Calculated properties

r2SCAN+rVV10 gives tetragonal SnBeTl2Te4 in I-42m a volume of 30.7 Å³ per atom.
DFT-r2SCAN predicts that rhombohedral KCa3C4O12 in R32 has a volume of 13.5 Å³ per atom.
DFT-r2SCAN gives cubic Al6RuCoLa2 in Fm-3m a volume of 19.9 Å³ per atom.
DFT-r2SCAN gives Ru2AlAs in P4/mmm a volume of 13.5 Å³ per atom.
DFT-r2SCAN predicts that Ti4Ga5Sn in P4/m has a volume of 16.2 Å³ per atom.
r2SCAN+U predicts that tetragonal HgCuK2F6 in I4/m has a volume of 15.3 Å³ per atom.
r2SCAN+rVV10 predicts that Cs3RbTh2Te6 in C2/m has a volume of 44.2 Å³ per atom.
DFT-r2SCAN predicts that orthorhombic ordered Sr0.5Ca1.5Pb in Pmc21 has a volume of 34.3 Å³ per atom.
r2SCAN+U gives Rb2LiCrO4 in Fddd a volume of 17.6 Å³ per atom.
Experimentally, C30H30N6O4 (P-1) has a volume of 9.46 Å³/atom (120 K, diffraction). r2SCAN+rVV10 gives triclinic C30H30N6O4 in P-1 a volume of 8.8 Å³ per atom.
r2SCAN+rVV10 gives tetragonal PaCs2TeI5 in I4mm a volume of 45.1 Å³ per atom.
DFT-r2SCAN gives tetragonal TcNb4Ta4 in I4/mmm a volume of 17.5 Å³ per atom.
DFT-r2SCAN gives Sr2MnPd4As3 in P-4m2 a volume of 19.8 Å³ per atom.
r2SCAN+rVV10 gives orthorhombic CaTlNaCl4 in Imma a volume of 29.0 Å³ per atom.
DFT-r2SCAN gives rhombohedral Co3Fe2 in R-3m a volume of 11.3 Å³ per atom.
DFT-r2SCAN gives ZrTi5Rh6 in Cmmm a volume of 15.3 Å³ per atom.
r2SCAN+rVV10 predicts that tetragonal ordered LaBiTe0.5Se0.5 in P4mm has a volume of 31.0 Å³ per atom.
DFT-r2SCAN predicts that hexagonal OsTc in P-6m2 has a volume of 14.1 Å³ per atom.
DFT-r2SCAN gives tetragonal ordered Ta0.5Nb0.5Mo in P4/mmm a volume of 16.6 Å³ per atom.
DFT-r2SCAN predicts that hexagonal ZnTi4SiN2 in P-6m2 has a volume of 12.6 Å³ per atom.
DFT-r2SCAN predicts that Fe2GeSi in P4/mmm has a volume of 10.9 Å³ per atom.
DFT-r2SCAN predicts that orthorhombic Ga4Mg4Ba3 in Immm has a volume of 28.2 Å³ per atom.
DFT-r2SCAN predicts that orthorhombic GaCaF5 in P212121 has a volume of 12.7 Å³ per atom.
DFT-r2SCAN gives tetragonal HgCuAgF6 in P42nm a volume of 14.1 Å³ per atom.
r2SCAN+U gives V4O7F5 in P1 a volume of 12.2 Å³ per atom.
DFT-r2SCAN predicts that BaLaPd10 in Pmmm has a volume of 18.9 Å³ per atom.
r2SCAN+rVV10 gives monoclinic Rb6ICl5 in C2/m a volume of 37.3 Å³ per atom.
r2SCAN+U gives rhombohedral NiMn5P6O24 in R3 a volume of 11.7 Å³ per atom.
r2SCAN+rVV10 predicts that orthorhombic barium zirconium selenide in Pnma has a volume of 28.1 Å³ per atom.
r2SCAN+rVV10 predicts that trigonal MnZn2Te3 in P3m1 has a volume of 29.0 Å³ per atom.
DFT-r2SCAN gives SrTaIr in P4/nmm a volume of 25.7 Å³ per atom.
Measurements on NiSO4 (Cmcm) find a volume of 10.68 Å³/atom (diffraction). r2SCAN+U+rVV10 gives monoclinic nickel sulphate in P21/m a volume of 11.4 Å³ per atom.